Calculated properties

We ran PBE+D3(BJ) on S2Se2SnV in P3m1 (+0.8% isotropic strain within the (0001) plane) and found that its magnetic moment is 0.17 μB per atom.
When Au7Mo in Im-3m is calculated with revPBE, the magnetic moment is 0.48 μB per atom.
We ran DFT-PBE on InNiSbZn in P3m1 (+0.5% isotropic strain within the (0001) plane) and found that its volume is 19.9 Å³ per atom.
We ran CHGNet 0.3.0 (machine-learned potential) on SiO2 (silica) in C222_1 (-2% isotropic strain within the (001) plane) and found that its energy relative to the unstrained cell is 2.263 meV/atom and its mean in-plane stress, positive in tension is -1.177 GPa.
We ran DFT (r2SCAN) on Na2GeO3 (sodium germanate) in Cmc2_1 (at a pressure of 20 GPa) and found that its volume is 9.8 Å³ per atom. In experiments on Na2GeO3 (Cmc21) at ambient pressure, the volume is 13.83 Å³/atom (diffraction).
We ran GLLB-SC on Pb4S3Se in Pm and found that its calculated smallest direct gap is 0.829 eV.
We ran PBE+D3(BJ) on HfSTe in P3m1 (+1% uniaxial deformation along [11-20]) and found that its mean transverse strain is -0.177 %.
When Al2CO in P-6m2 is calculated with SevenNet-0 (machine-learned potential), the volume is 10.7 Å³ per atom.